Compound, Symmetry, Method, Result, experimental value
Sc₃Cl₄, #11, r2SCAN meta-GGA, mass density 2.62 g/cm^3; formation energy with respect to competing phases 23 meV atom⁻¹; cohesive energy of the solid 4.38 eV atom⁻¹, -
CsBeF₃, #62, r2SCAN meta-GGA, volume per atom 18.3 A^3/atom, volume 18.54 Å³/atom (diffraction)
AgTaS₃, #63, BEEF-vdW, mass density 6.64 g/cm^3; DOS at the Fermi level 0.01 per eV per atom, "AgTaS3 (phase not stated): density 6.82 g/cm³ (orthorhombic, layered)"
K₂AgMnCl₆, #87, r²SCAN+U, volume per atom 25.1 A^3/atom, -
Fe₂CoPdN, #123, r2SCAN meta-GGA, maximum on-site magnetic moment 2.79 μ_B; spontaneous magnetization 1.61 T; absolute DOS spin polarization at EF 74 %; ferromagnetic stabilization energy relative to the lowest competing magnetic order 100 meV per magnetic atom, -
LaOsTcO₆, #163, r2SCAN meta-GGA, maximum on-site magnetic moment 1.63 μ_B; spontaneous magnetization 0.00 T, -
Mn2SCl2, P-3m1, r²SCAN+rVV10, E_form -1.43 eV atom⁻¹, -
La₂NiRuO₆, #14, r²SCAN+U, mass density 7.19 g/cm^3; formation energy with respect to competing phases -20 meV atom⁻¹, -